Crystal	Symmetry	System	Theory	Remark	Result	expt.
PdNi3	No. 194	-	PET-OMat-S (machine-learned potential)	-	volume 12 Å³/atom	-
SrNiCuAu	No. 6	1/1 superlattice	PBEsol	doubtful: the average over energy may be far from the value at the Fermi level itself, and can even change the other way	density of states within about 0.4 eV of the Fermi level 0.546 states/eV per atom	-
LaYCo2Bi4	No. 129	2/2 superlattice	EV93	-	calculated band gap 0.0 eV	-
Sc3InS6	R3	-	PET-OMat-S (machine-learned potential)	-	formation energy -1.5 eV/atom	-
BaPtGaSnGe	Amm2	2 + 2 superlattice	HSE06	-	formation energy -0.7 eV/atom	-
CoNiAu2Cu2In2	Pmmm	2 + 2 superlattice	PBEsol	not the ground state	density of states within about 0.4 eV of the Fermi level 0.566 states/eV per atom; spin polarisation near the Fermi level -22.83 %; largest spin moment on one atom 0.700 μB	-
LiHg2InS4	No. 82	-	MACE-MPA-0 (machine-learned potential)	-	volume 25 Å³/atom	-
HfVRuNi	No. 99	-	PBEsol	-	formation energy -0.3 eV/atom	-
zircon-type LuVO4	I41/amd	-	HSE06	-	calculated band gap 4.4 eV	band gap = 3.79 eV (normal-incidence reflectance maximum)
TiFe2Ga	P4/mmm	-	r2SCAN	doubtful: it relaxed to a cell whose proportions differ from the given one's by over 8%	density of states within about 0.4 eV of the Fermi level 0.579 states/eV per atom; spin polarisation near the Fermi level -19.18 %; shear modulus (Hill average) 79.73 GPa; Young's modulus (Hill average) 197.9 GPa; elastic constant C11 205.2 GPa; elastic constant C12 114.3 GPa	-
AgInTe2	No. 31	-	PBEsol	-	volume 33 Å³/atom	AgInTe2 (I-42d): volume = 33.02 Å³/atom (diffraction)
WMoRuRh	No. 99	1/1 superlattice	LDA	doubtful: it includes the strain energy of another functional's geometry	formation energy -0.1 eV/atom	-
MnCo3Al2Ga2	No. 99	2/2 superlattice	PBEsol	-	volume 12 Å³/atom	-
ordered In2Te0.5S0.5	No. 8	1/1 superlattice	PET-MAD-S 1.6 (machine-learned potential)	-	volume 28 Å³/atom	-
TiFeIrGa	No. 216	-	PBEsol	-	formation energy -0.7 eV/atom	-
Hf2Sc2IrNi2Zn	No. 160	4/4 superlattice	MACE-MPA-0 (machine-learned potential)	-	volume 17 Å³/atom	-
CoPd3	No. 139	-	r2SCAN	-	formation energy 0.0 eV/atom	-
Ti6AlSn	No. 164	2/2 superlattice	SevenNet-0 (machine-learned potential)	-	volume 17 Å³/atom	-
ordered Cd0.5Zn0.5S	No. 160	-	PET-OMat-S (machine-learned potential)	-	formation energy -0.7 eV/atom	-
AlY3C	Pm-3m	-	r2SCAN	-	formation energy -0.6 eV/atom	-
Zn4S2TeSe	P2221	2 + 2 superlattice	PBEsol	-	electron effective mass 0.12 m_e	-
MgAlGaSe4	No. 16	1/1 superlattice	r2SCAN	-	formation energy -1.0 eV/atom	-
ordered Fe3Si0.5Ge0.5	No. 115	2/2 superlattice	HSE06	-	density of states within about 0.4 eV of the Fermi level 0.271 states/eV per atom; spin polarisation near the Fermi level -43.91 %; largest spin moment on one atom 3.026 μB	-
ordered SnSe0.5S0.5	No. 6	1/1 superlattice	r2SCAN+rVV10	-	hole mass (harmonic mean over directions) 0.152 m_e	-